First-principles data

PBE gives TiCrIr₂B₂ in No. 189 a volume of 11.3 Å³/atom.

r²SCAN predicts that ordered Ta₀.₇₅Nb₀.₂₅NO in No. 8 (-3% biaxial strain in the (100) plane, other dimensions held) has a mean distance to the nearest neighbour of 1.911 Å, a shortest distance from Nb to its first shell of neighbours of 1.882 Å and a longest distance from Nb to its first shell of neighbours of 2.218 Å.

r²SCAN predicts that MoSnO4 in Cmmm (+3.6% shear strain between [010] and [100]) has a largest spin moment on one atom of 1.632 μB.

PBEsol gives Ga₃BP₃Sb in No. 156 a calculated band gap of 0.00 eV.

LAK gives ordered W₀.₅Mo₀.₅SeTe in No. 187 (+2.25% uniaxial strain along [1-100], other dimensions held) a hole mass (harmonic mean over directions) of 0.993 m_e.

PBE+D3(BJ) predicts that CuAlSe₂ (copper aluminium diselenide) in No. 166 (remark: doubtful) has a hole mass (harmonic mean over directions) of 0.567 m_e.

PBEsol predicts that a 2D form of ordered As₂Se₁.₅S₁.₅ (+1% uniaxial strain along a shortest lattice vector) (remark: doubtful) has an ionization energy of 5.39 eV.

PBE predicts that Na₂LiS₃ in No. 38 (-1% biaxial strain in the (001) plane) has a hole mass (harmonic mean over directions) of 0.907 m_e.

r2SCAN+D3(BJ) gives ordered MoSe₁.₅Te₀.₅ in No. 44 (-1.5% biaxial strain in the (010) plane) a lattice constant a of 3.309 Å, a lattice constant b of 26.92 Å, a lattice constant c of 5.723 Å, a density of 7.250 g/cm³, a mean distance to the nearest neighbour of 2.549 Å and a shortest distance from Se to its first shell of neighbours of 2.512 Å.

Measurements on SnNi3 (Pm-3m) find a = 3.734 Å (single crystal, single-crystal X-ray diffraction). PBE predicts that L12 SnNi₃ has a density of 9.435 g/cm³, a mean distance to the nearest neighbour of 2.637 Å, a lattice constant a of 3.730 Å and a mean distance from the Sn site to its 12 nearest neighbours of 2.637 Å.

PBEsol gives AlBP2 in P-3m1 (on the lattice of AlBAs2) a density of states within about 0.2 eV of the Fermi level of 0.338 states/eV per atom.

GFN1-xTB (tight binding) predicts that SiC₃ in No. 44 (+2% uniaxial strain along [100]) has a volume of 8.5 Å³/atom.

PBEsol gives RuSi₂ in No. 225 a volume of 14.9 Å³/atom.

PBEsol predicts that Sr2TiSnO6 in P4/mmm has a volume of 12.6 Å³/atom.

PBEsol gives Ga₃ScO₆ in No. 8 (-1.2% biaxial strain in the (001) plane) a mean electron effective mass of 0.31 m_e.

PBE+U gives Gd₂Si₃N₄O₃ melilite a volume of 12.3 Å³/atom.

PBEsol predicts that FePtNi₂ in No. 47 (+0.8% biaxial strain in the (001) plane) has a density of states within about 0.2 eV of the Fermi level of 1.123 states/eV per atom, a mean Fermi velocity of 2.560 10⁵ m/s, a spin polarisation near the Fermi level of -57.06 %, a largest spin moment on one atom of 2.834 μB, an energy relative to the unstrained cell of 1.713 meV/atom and a mean in-plane stress, positive in tension of 2.730 GPa.

AM05 predicts that WGeSi in No. 38 has a volume of 14.0 Å³/atom.

PBE predicts that Al8As5Sb3 in Cm has a mean electron effective mass of 0.10 m_e.

HSE03 predicts that VCuI2F in C2/m (at 6 GPa) (remark: doubtful: differences from other cells or methods may come from unequal k-meshes, smearings or other settings) has a largest spin moment on one atom of 2.020 μB.

PBEsol predicts that HfNbN₂ in No. 10 has a volume of 10.9 Å³/atom.

PBE gives TaCr₅N₆ in No. 187 (+3% biaxial strain in the (0001) plane) a strain normal to the (0001) plane of -1.134 %.

MACE-MPA-0 (machine-learned potential) predicts that ScLa2InO6 in R3 has a volume of 14.3 Å³/atom.

PBEsol predicts that Sr₂RhO₄ (distrontium rhodate) in No. 139 has a density of states within about 0.2 eV of the Fermi level of 0.484 states/eV per atom, a spin polarisation near the Fermi level of -27.98 % and a largest spin moment on one atom of 0.458 μB.

PBE gives ε-Ag₃Sn (+1.5% biaxial strain in the (001) plane) a density of states within about 0.2 eV of the Fermi level of 0.273 states/eV per atom and a mean in-plane stress, positive in tension of 1.269 GPa.

PBE+U gives GdOI in No. 70 a formation energy of -2.54 eV/atom.

TASK gives SnMgSTe in No. 160 (-0.5% biaxial strain in the (0001) plane) a calculated band gap of 0.75 eV.

PBE+D3 gives ordered Ga₀.₅Al₀.₅P in No. 156 a volume of 20.8 Å³/atom.

SevenNet-0 (machine-learned potential) predicts that AuCu3-type ThSn₃ has a shear modulus (Hill average) of 10.54 GPa, a Young's modulus (Hill average) of 29.89 GPa, an elastic constant C11 of 64.89 GPa, an elastic constant C12 of 57.80 GPa, an elastic constant C44 of 21.01 GPa and a Poisson's ratio (Hill average) of 0.417.

rSCAN gives Na2ReMoO6 in R-3 a calculated band gap of 0.00 eV.

PBE predicts that HfSiC₂ in No. 156 has a calculated band gap of 0.65 eV.

PET-OMAD-S (machine-learned potential) predicts that ordered Sn₀.₅Ge₀.₅S₀.₅Se₀.₅ in No. 160 has a bulk modulus of 45 GPa.